Computed values

r²SCAN run on rhombohedral TiWC2(10-10) surface [R-3m, no. 166], thickness t = 3.5 Å finished: density of states within about 0.2 eV of the Fermi energy = 0.513 states/eV per atom
BLYP run on InP, (110) film, about 8 Å thick finished: electron affinity (EA) = 3.62 eV
HSE06@PBE run on trigonal CdPbSSe(11-20) surface [P3m1, no. 156], thickness t = 4.1 Å finished: electron affinity (EA) = 4.14 eV
r²SCAN run on CuPt-ordered GaInSb2(11-20) surface, thickness t = 6.8 Å finished: surface energy σ = 0.49 J/m2
GGA-PBEsol run on tetragonal NiPtSi2 [P4mm, no. 99] finished: density of states within about 0.4 eV of the Fermi energy = 0.277 states/eV per atom
GGA-PBE run on orthorhombic ZnBe3O4(010) surface [Amm2, no. 38], thickness t = 17.0 Å finished: mean nearest-neighbour (NN) spacing = 1.670 angstrom, distance between the top and bottom atomic planes of the slab = 15.77 angstrom, shortest interatomic contact = 1.566 angstrom
GGA-PBE run on cubic W3SiC4 [P-43m, no. 215] finished: formation energy per atom = 0.44 eV per atom
r²SCAN run on monoclinic Ni2Co2Fe(100) surface [C2/m, no. 12], thickness t = 14.2 Å finished: work function = 4.58 eV
MACE-MPA-0+D3(BJ) (machine-learned potential) run on wurtzite GaP [P63mc], (11-20) surface, 3.9 Å film finished: surface energy σ = 0.89 J/m2 [experiment: GaP (F-43m): surface energy = 2.6 J/m² (single crystal, (100) face, indentation bend fracture)]
DFT-LDA run on rhombohedral AlFeBi2O6 [R3, no. 146] (remark: not the ground state) finished: maximum spin magnetic moment on a single atom = 4.087 μ_B
r²SCAN run on molybdenum, neutral vacancy (V_Mo), 32 atoms per supercell, pure elements as reference (remark: doubtful) finished: formation energy E_f = 3.03 eV [experiment: Mo (Im-3m): vacancy formation energy = 3.2 eV (monovacancy formation enthalpy, quenching)]
HSEsol run on cubic PtTiSi(110) surface [F-43m, no. 216], thickness t = 8.3 Å finished: computed band gap E_g = 0.53 eV
PET-OMAD-S (machine-learned potential) run on monoclinic Pb4TlCs3Br12 [Pm, no. 6] finished: volume = 35.6 Å³ per atom
PBE+U run on hexagonal MnTi3O8 [P63mc, no. 186], Ta-on-Ti substitution (Ta_Ti), site fraction 1/6 finished: net spin magnetic moment per cell = 7 μ_B, maximum spin magnetic moment on a single atom = 3.849 μ_B
non-SCC DFTB+LJ (tight binding) run on w-boron nitride(10-10) surface [P63mc, no. 186], thickness t = 11.0 Å finished: surface energy σ = 1.16 J/m2
PBE+D3(BJ) run on rhombohedral BiSbSTe2 [R3m, no. 160], free-standing 2D crystal, 3L finished: mean nearest-neighbour (NN) spacing = 2.962 angstrom, geometric thickness (center to center of the outermost atoms) = 26.42 angstrom, mean interlayer d-spacing = 9.744 angstrom
PBE+D3(BJ) run on rhombohedral Zn2SSe(11-20) surface [R3m, no. 160], thickness t = 5.8 Å finished: electron affinity (EA) = 3.60 eV
GGA-PBE run on tetragonal Au4Cr [I4/m, no. 87] finished: computed band gap E_g = 0.00 eV
GGA-PBEsol run on W3Ta2MoB2P2 [Pm] finished: calculated density = 13.89 g/cm^3, mean nearest-neighbour (NN) spacing = 2.271 angstrom, unit-cell parameter a = 6.159 angstrom, unit-cell edge length b = 3.195 angstrom, c = 6.665 angstrom, angle β between the conventional lattice vectors a and c = 94.97 degrees
GGA-PBEsol run on Al2S3 [R-3c] finished: unit-cell parameter a = 6.024 angstrom, c = 16.30 angstrom, calculated density = 2.919 g/cm^3, mean nearest-neighbour (NN) spacing = 2.371 angstrom, average bond length from Al to its 6 closest atoms = 2.408 angstrom [experiment: density = 2.36 g/cm³ (γ)]
MACE-MPA-0 (machine-learned potential) run on rock-salt cadmium(II) telluride(110) surface, thickness t = 10.7 Å finished: surface energy σ = 0.29 J/m2
HSE run on alpha-germanium(II) selenide [Pnma, no. 62], free-standing 2D crystal, 3L finished: ionization energy = 4.81 eV [experiment: GeSe (orthorhombic (GeS-type, Pnma)): ionisation energy = 5.47 eV (photoemission)]
HSEsol run on orthorhombic Hf2LaKO6(100) surface [Imm2, no. 44], thickness t = 5.9 Å finished: computed band gap E_g = 4.77 eV
revPBE run on cubic Ba2LiNaH6 [Fm-3m, no. 225] finished: computed largest E_g near the Fermi energy = 2.224 eV, computed energy separation between the highest filled and lowest empty states = 2.224 eV
GGA-PBEsol run on rhombohedral MnCoN2(11-20) surface [R3m, no. 160], thickness t = 6.0 Å (remark: doubtful) finished: density of states within about 0.2 eV of the Fermi energy = 0.622 states/eV per atom
EAM (force field) run on monoclinic Mo3W2(100) surface [C2/m, no. 12], thickness t = 12.8 Å finished: surface energy σ = 2.54 J/m2
PBE+D3 run on rhombohedral Mg2AsI(11-20) surface [R3m, no. 160], thickness t = 11.2 Å finished: electron affinity (EA) = 3.77 eV
GGA-PBE run on tetragonal manganese(II) aluminate [I41/amd, no. 141], Pb-on-Al substitution (Pb_Al), site fraction 1/8 finished: c = 8.386 angstrom, avg. dopant–NN distance (6 neighbors) = 2.305 angstrom, ΔV_atom/V_atom = 5.827 %
GGA-PBE run on tetragonal Hf3CN2 [I4/mmm, no. 139], neutral vacancy on the Hf sublattice (V_Hf) (next to 4 C and 2 N), simulation box of 30 atoms finished: mean outward relaxation of the nearest neighbours around the defect = 0.070 angstrom, maximum displacement of a host atom from its unrelaxed position = 0.108 angstrom
GGA-PBE run on orthorhombic In4AsP3 [Amm2, no. 38] finished: volume = 27.2 Å³ per atom
GGA-PBE run on SnHf2SO5, free-standing 2D crystal (remark: doubtful) finished: electron affinity (EA) = 4.59 eV
r²SCAN run on monoclinic AlCu5 [P2/m, no. 10] (remark: doubtful: it includes the strain energy of another functional's geometry) finished: formation energy per atom = -0.09 eV per atom